[PET-OMat-S (machine-learned potential)] HfPtSi [P6_3mc] (remark: without LO-TO splitting): highest zone-center phonon = 322 cm-1
[PBEsol] CsZn4BiAs2 [P4/mmm], -1% uniaxial strain along [001] (remark: without LO-TO splitting): highest zone-center phonon = 206 cm-1
[PET-OMAD-S+D3(BJ) (machine-learned potential)] AsB4PSb2 [R3m] (remark: without LO-TO splitting): highest zone-center phonon = 775 cm-1
[PET-OMAD-S (machine-learned potential)] Al3Ga4Sb7 [R3m] (remark: without LO-TO splitting): highest zone-center phonon = 325 cm-1
[r2SCAN] CaPb2SnTe4 [P2/m], +2.4% uniaxial strain along [001] (remark: without LO-TO splitting): highest zone-center phonon = 167 cm-1
[PET-OMat-S+D3(BJ) (machine-learned potential)] O4TeZn [P2/c], at 4 GPa (remark: without LO-TO splitting): highest zone-center phonon = 771 cm-1
[PBEsol] BBiSi2 [I-42d] (remark: without LO-TO splitting): highest zone-center phonon = 694 cm-1
[HSE06] NbMoN [P4/nmm], +2% biaxial strain in the (001) plane, other dimensions held (remark: without LO-TO splitting): highest zone-center phonon = 592 cm-1
[PET-OMat-S (machine-learned potential)] Cd4MgS4Se [R3m] (remark: without LO-TO splitting): highest zone-center phonon = 349 cm-1
[HSE03] Cd3Pd2 [P-3m1] (remark: without LO-TO splitting): highest zone-center phonon = 173 cm-1
[vdW-DF2] S2Se2SnW [P-3m1] (remark: without LO-TO splitting): highest zone-center phonon = 322 cm-1
[r2SCAN] As3Ga5In2Sb4 [Cm] (remark: without LO-TO splitting): highest zone-center phonon = 244 cm-1
[PBEsol] Sr2H3Br [P-3m1], on the lattice of Ba2H3Br (remark: without LO-TO splitting): highest zone-center phonon = 815 cm-1
[r2SCAN] HgS2Se3Zn4 [R3m] (remark: without LO-TO splitting): highest zone-center phonon = 330 cm-1
[rVV10] S2Se4SnZr2 [P3m1], +1.2% uniaxial strain along [11-20] (remark: without LO-TO splitting): highest zone-center phonon = 301 cm-1
[rVV10] BiS6Sb3 [Cm] (remark: without LO-TO splitting): highest zone-center phonon = 274 cm-1
[LDA] rhombohedral S2W (remark: without LO-TO splitting): highest zone-center phonon = 436 cm-1 [observed: S2W (P63/mmc): highest zone-centre phonon = 438.3 cm⁻¹ (powder, 300 K, infrared reflectance)]
[r2SCAN] Sc4AsSb2Bi [P2/m] (remark: without LO-TO splitting): highest zone-center phonon = 264 cm-1
[PBEsol] AlGaIn2P2Sb2 [Cm], -2.4% biaxial strain in the (010) plane, other dimensions held (remark: without LO-TO splitting): highest zone-center phonon = 397 cm-1
[HSE06] CaMg2O8P2 [P-3] (remark: without LO-TO splitting): highest zone-center phonon = 1204 cm-1
[PBEsol] Al4Cr [Im-3m] (remark: without LO-TO splitting): highest zone-center phonon = 423 cm-1
[HISS] Ag2CuO6Pd3 [P2/m] (remark: without LO-TO splitting): highest zone-center phonon = 663 cm-1
[PET-MAD-S 1.6 (machine-learned potential)] ScZr2Al [I4/mmm] (remark: without LO-TO splitting): highest zone-center phonon = 255 cm-1
[PBEsol] AuCuSn [I4/mmm] (remark: without LO-TO splitting): highest zone-center phonon = 181 cm-1